We ran rev-vdW-DF2 on W2Mo2Te7Se (Pm) and found that its calculated band gap is 0.67 eV.
We ran r²SCAN on TaRu2RhAl2 (P4mm) and found that its resistivity from phonons at 300 K (in the basal plane) is 25.76 μΩ cm, its resistivity from phonons at 300 K (along c) is 54.26 μΩ cm, its electron-phonon coupling constant λ is 0.559 and its electrons' mean free path at 300 K is 14.51 nm.
When Zr3GeO8 (Pmmm) is calculated with BEEF-vdW, the volume is 12.4 Å³ per atom. In the lab, Zr3GeO8 (I-42m) shows a volume of 10.91 Å³/atom (diffraction).
We ran r²SCAN+D3(BJ) on Al2S2BrI (Pmm2) and found that its volume is 24.3 Å³ per atom.
We ran GGA-PBEsol on CaTiV2O8 (I-4m2) and found that its volume is 11.7 Å³ per atom.
When Sn5Se7 (C2/m) is calculated with SevenNet-l3i5 (machine-learned potential), the energy of formation is -0.37 eV per atom.
When BiSbAlS4Cl (Cm) is calculated with rVV10, the transverse speed of sound in a polycrystal is 2.145 km/s and the elastic Debye temperature is 249.8 K.
We ran PET-OMat-S (machine-learned potential) on LiYAuTl (F-43m) (remark: without LO-TO splitting) and found that its top optical phonon is 291 cm⁻¹.
We ran WC on TiRuAl2 (Fm-3m) and found that its net moment is 0.11 μB per atom.
We ran MACE-MPA-0 (machine-learned potential) on LaCuAl2Ga (I4mm) (biaxially strained by +1.5% in the (001) plane) and found that its energy relative to the unstrained cell is 3.211 meV/atom and its mean in-plane stress, positive in tension is 1.717 GPa.
We ran r²SCAN on ZrTiSi2O8 (Immm) and found that its bulk modulus is 261 GPa.
When CoNi2Pd (R-3m) is calculated with GGA-PBEsol, the bulk modulus is 220 GPa.
We ran PET-OMat-S+D3(BJ) (machine-learned potential) on Mg5ZnTeS2Se3 (P1) and found that its energy of formation is -1.14 eV per atom.
We ran GGA-PBEsol on Ga5AlN6 (C222) and found that its mean electron mass is 0.19 electron masses.
We ran GGA-PBEsol on antifluorite Mg2Ge (Fm-3m) and found that its shear modulus (Hill average) is 42.79 GPa, its Young's modulus (Hill average) is 101.3 GPa, its elastic constant C11 is 113.0 GPa, its elastic constant C12 is 23.71 GPa, its elastic constant C44 is 41.61 GPa and its Poisson's ratio (Hill average) is 0.184. In experiments on it, the shear modulus is 46.8 GPa (Voigt average from measured stiffnesses), the C11 is 118 GPa (single crystal, 298 K, adiabatic), the C12 is 23 GPa (sound velocities) and the C44 is 46.5 GPa.
We ran PET-OMat-S (machine-learned potential) on Mg2Hg2SeTe3 (P-4m2) and found that its volume is 34.1 Å³ per atom.